crystal & space group & case & method & remark & result & expt. \\
\hline
GeSiCSn & P3m1, No. 156 & - & PBE & - & density of states within about 0.2 eV of the Fermi energy 0.068 states/eV per atom & - \\
ordered Cs$_{0.5}$Rb$_{0.5}$Br & P4/mmm, No. 123 & - & SevenNet-l3i5 (machine-learned potential) & - & C44 3.34 GPa; Hill-averaged Poisson ratio 0.313; polycrystalline longitudinal sound velocity 2.344 km/s; S-wave velocity of the polycrystalline material 1.222 km/s; Θ$_{D}$ (elastic) 119.3 K & - \\
B3 aluminum arsenide & - & - & PET-MAD-S 1.6+D3(BJ) (machine-learned potential) & - & mean atomic volume 22.6 Å^3/atom & volume = 22.67 Å³/atom (diffraction) \\
CuAlTi$_{2}$O$_{6}$ & R3, No. 146 & neutral Al monovacancy (VAl), 40 atoms per supercell & B3LYP & - & computed largest E$_{g}$ near the Fermi energy 1.260 eV; computed energy gap between occupied and unoccupied states 0.902 eV; net magnetic moment of the simulation cell (spin only) 3 Bohr magnetons; largest single-site spin moment (m$_{max}$) 0.741 Bohr magnetons & - \\
B11 ZrAg & P4/nmm, No. 129 & (001) surface, d$_{slab}$ = 19.6 Å & PBEsol & - & density of states within about 0.2 eV of the Fermi energy 0.891 states/eV per atom & - \\
Ba6SiGeI4 & Fdd2 & - & PBE & without LO-TO splitting & highest Γ-point phonon frequency 212 cm^-1 & - \\
Ba3Zr2HfO9 & P-3m1 & In substituting for Ba (site 2 of 2), 1 in 6 & PBE & - & lattice parameter a 5.969 Å; lattice constant c 7.274 Å; mean distance between the dopant and its 12 nearest neighbours 2.974 Å; ΔV$_{atom}$/V$_{atom}$ -0.538 % & - \\
SnPtS2Se2 & Pm & sheet, 3 layers & PBE+D3(BJ) & doubtful & E$_{vac}$ − E$_{VBM}$ 5.02 eV & - \\